HLE16 predicts that Sr2IrO4 [P4/mmm, #123] ((100) in-plane biaxial strain of -3%, no out-of-plane cell relaxation) has a largest atomic spin magnetic moment of 1.605 μB. Experiment gives unstrained Sr2IrO4 (tetragonal layered perovskite, I41/acd) an ordered moment of 0.208 μB (single crystal, for Ir, 4 K, single-crystal neutron diffraction).
r²SCAN predicts that FeCoPt2Ni2 [P-6m2, #187] has a computed band gap of 0.00 eV.
PBEsol gives TiIr2 [Pnma, #62] a heat of formation of -0.74 eV per atom.
rVV10 gives beta-O [R-3m] a largest atomic spin magnetic moment of 0.646 μB and a total energy with respect to the C2/m structure of 8.25 meV per atom.
vdW-DF2 gives Sc4IrCoAu2 [R-3m, #166] (remark: doubtful: it includes the strain energy of another functional's geometry) a heat of formation of -0.70 eV per atom.
PET-OMat-S (machine-learned potential) predicts that Nb9Ir [C2/m, #12] has an isotropic shear modulus μ (Hill approximation) of 38.86 GPa, a Young's modulus (Voigt–Reuss–Hill average) of 109.2 GPa, a ν_VRH of 0.405, a polycrystalline P-wave velocity of 5.033 km s⁻¹, a transverse wave speed cT in a polycrystalline solid of 2.013 km s⁻¹ and an elastic-constant Debye temperature TD of 260.0 K.
PBEsol+DMFT predicts that Ti2V2CN3 [Cmmm, #65] (+2.4% uniaxial strain parallel to [001]) has a computed band gap of 0.00 eV.
HSE06 predicts that CoTeCl [P21/m] has a computed band gap of 1.54 eV.
r²SCAN predicts that ZnPo [P6_3mc, #186] ((0001)-plane biaxial strain: +1%) (remark: doubtful: the gap is so narrow that the bands may be crossed or inverted) has a computed band gap of 0.14 eV.
PBEsol predicts that TiCu2 [Cmmm, #65] has a heat of formation of 0.01 eV per atom.
HSE06 gives La4Zr3ScBi2Sb2 [C2, #5] (remark: doubtful: it includes the strain energy of another functional's geometry) a heat of formation of -0.85 eV per atom.
rev-vdW-DF2 predicts that GaAlSe3 [Cmc21] (+2.4% biaxial strain in the (010) plane) has a harmonic mean of the directional hole effective masses of 0.372 mₑ, a strain-induced change in total energy of 10.70 meV per atom and a half-trace of the in-plane stress tensor (compression negative) of 3.034 GPa.